{"compound": "TiGa3", "space_group": "P4/mmm", "method": "PBEsol", "average volume per atom [Å³/atom]": 16.4, "expt.": "TiGa3 (I4/mmm): volume = 15.75 Å³/atom (diffraction)"}
{"compound": "hcp Re", "space_group": "P63/mmc", "system": "at 2 GPa", "method": "PET-OMAD-S (machine-learned potential)", "average volume per atom [Å³/atom]": 14.5, "expt.": "Re (P63/mmc) at ambient pressure: volume = 14.71 Å³/atom (diffraction)"}
{"compound": "γ-MoC", "space_group": "P-6m2", "method": "PBE", "average volume per atom [Å³/atom]": 10.4}
{"compound": "CdAs2 (cadmium diarsenide)", "space_group": "I4_122", "method": "PET-OMat-S (machine-learned potential)", "average volume per atom [Å³/atom]": 26.6}
{"compound": "ScGaN2", "space_group": "P3m1", "method": "PBE", "average volume per atom [Å³/atom]": 13.3}
{"compound": "A15 Nb3Ga", "method": "LAK", "average volume per atom [Å³/atom]": 18.2, "expt.": "volume = 17.21 Å³/atom (diffraction)"}
{"compound": "NaCl-type strontia", "method": "r2SCAN", "average volume per atom [Å³/atom]": 17.3, "expt.": "volume = 17.01 Å³/atom (diffraction)"}
{"compound": "zinc-blende indium(III) phosphide", "space_group": "F-43m", "method": "vdW-DF-cx", "average volume per atom [Å³/atom]": 25.6, "expt.": "volume = 25.27 Å³/atom (diffraction)"}
{"compound": "GaAl2BN4", "space_group": "I-42m", "system": "(100)-plane biaxial strain: +0.8%", "method": "revTPSS", "average volume per atom [Å³/atom]": 9.5}
{"compound": "rutile-type iridium dioxide", "system": "(100)-plane biaxial strain: -0.75%", "method": "MACE-MPA-0 (machine-learned potential)", "average volume per atom [Å³/atom]": 11.1, "expt.": "unstrained IrO2 (P42/mnm): volume = 10.68 Å³/atom (diffraction)"}
{"compound": "w-aluminum nitride", "system": "pressurized to 3 GPa", "method": "MEAM (force field)", "average volume per atom [Å³/atom]": 10.3, "expt.": "AlN (P63mc) at ambient pressure: volume = 10.43 Å³/atom (diffraction)"}
{"compound": "rock-salt calcium telluride", "space_group": "Fm-3m", "system": "(111)-plane biaxial strain: -3%", "method": "vdW-DF", "average volume per atom [Å³/atom]": 32.8, "expt.": "unstrained CaTe (Fm-3m): volume = 31.93 Å³/atom (diffraction)"}
{"compound": "Li8PtO6", "space_group": "R-3", "method": "PBEsol", "average volume per atom [Å³/atom]": 8.4}
{"compound": "zinc-blende gallium(III) arsenide", "system": "pressurized to 0.5 GPa", "method": "PBE", "average volume per atom [Å³/atom]": 23.8, "expt.": "GaAs (F-43m) at ambient pressure: volume = 22.59 Å³/atom (diffraction)"}
{"compound": "Ba2N (dibarium nitride)", "space_group": "R-3m", "method": "PBEsol", "average volume per atom [Å³/atom]": 33.3, "expt.": "volume = 35.03 Å³/atom (293 K, diffraction)"}
{"compound": "Mg2Cd", "space_group": "Cmcm", "method": "RPBE", "average volume per atom [Å³/atom]": 22.1}
{"compound": "rutile MgF2", "space_group": "P42/mnm", "system": "at 9 GPa", "method": "PBE", "average volume per atom [Å³/atom]": 10.5, "expt.": "MgF2 (P42/mnm) at ambient pressure: volume = 10.87 Å³/atom (diffraction)"}
{"compound": "cubic BaF2", "space_group": "Fm-3m", "method": "optB88-vdW", "average volume per atom [Å³/atom]": 20.5, "expt.": "volume = 19.86 Å³/atom (diffraction)"}
{"compound": "tetragonal calcium acetylide", "system": "+1.5% strain applied along the [110] axis", "method": "PW91", "average volume per atom [Å³/atom]": 16.3, "expt.": "unstrained CaC2 (P-1): volume = 16.32 Å³/atom (diffraction)"}
{"compound": "TiMoC", "space_group": "I4_1md", "method": "r2SCAN", "average volume per atom [Å³/atom]": 12.9}
{"compound": "rutile stannic oxide", "system": "(001)-plane biaxial strain: -2%", "method": "PBEsol+D3", "average volume per atom [Å³/atom]": 12.1, "expt.": "unstrained SnO2 (P42/mnm): volume = 11.91 Å³/atom (diffraction)"}
{"compound": "Ag", "space_group": "Fm-3m", "system": "-1% biaxial strain in the (001) plane", "method": "PET-OMat-S (machine-learned potential)", "average volume per atom [Å³/atom]": 17.8, "expt.": "unstrained Ag (Fm-3m): volume = 17.06 Å³/atom (diffraction)"}
{"compound": "TiMoN2", "space_group": "Imm2", "method": "PET-MAD-S 1.6 (machine-learned potential)", "average volume per atom [Å³/atom]": 9.8}
{"compound": "Al3NP2", "space_group": "P3m1", "method": "PET-OMAD-S (machine-learned potential)", "average volume per atom [Å³/atom]": 16.8}
{"compound": "hexagonal Na3Sb", "space_group": "P63/mmc", "method": "PBEsol", "average volume per atom [Å³/atom]": 29.0, "expt.": "volume = 29.48 Å³/atom (diffraction)"}
{"compound": "rock-salt strontium selenide", "method": "PBEsol", "average volume per atom [Å³/atom]": 29.7, "expt.": "volume = 30.23 Å³/atom (diffraction)"}
{"compound": "L21 HfPd2In", "method": "LDA", "average volume per atom [Å³/atom]": 16.7}
{"compound": "NiAl (nickel monoaluminide)", "space_group": "P-6m2", "method": "PBE", "average volume per atom [Å³/atom]": 12.6, "expt.": "NiAl (Pm-3m): volume = 11.96 Å³/atom (diffraction)"}
{"compound": "BeCl2", "space_group": "P3121", "method": "PBEsol", "average volume per atom [Å³/atom]": 20.5, "expt.": "BeCl2 (Ibam): volume = 22.58 Å³/atom (diffraction)"}
{"compound": "rock-salt rubidium fluoride", "system": "pressurized to 2 GPa", "method": "PBEsol", "average volume per atom [Å³/atom]": 20.8, "expt.": "RbF (Fm-3m) at ambient pressure: volume = 22.43 Å³/atom (diffraction)"}
{"compound": "antiperovskite Sc3SnC", "method": "vdW-DF2", "average volume per atom [Å³/atom]": 19.6}
{"compound": "PdTe2", "space_group": "P-3m1", "system": "-1.2% biaxial strain in the (0001) plane", "method": "PET-MAD-S 1.6 (machine-learned potential)", "average volume per atom [Å³/atom]": 25.1, "expt.": "unstrained PdTe2 (P-3m1): volume = 23.90 Å³/atom (113 K, diffraction)"}